compound; space group; method; estimated Stokes shift for trivalent cerium [eV]; est. emission FWHM per band (Ce³⁺ doublet, 300 K) [meV]
SrCaSi2N4; I-4, No. 82; an estimate of Ce³⁺'s light (PBEsol ΔSCF and a learned potential's force constants); 0.15; 156
CaYSi4N7; P6_3, No. 173; an estimate of Ce³⁺'s light (PBEsol ΔSCF and a learned potential's force constants); 0.34; 259
ordered LaBr1.5Cl1.5; P-6, No. 174; an estimate of the light of Ce³⁺ (PBEsol ΔSCF and a learned potential's force constants); 0.19; 167
orthorhombic perovskite cesium calcium iodide; -; an estimate of Ce³⁺'s light (PBEsol ΔSCF and a learned potential's force constants); 0.16; 151
Ca2BeF6 (calcium beryllium fluoride); C2/c, No. 15; an estimate of Ce³⁺'s light (PBEsol ΔSCF and a learned potential's force constants); 0.54; 289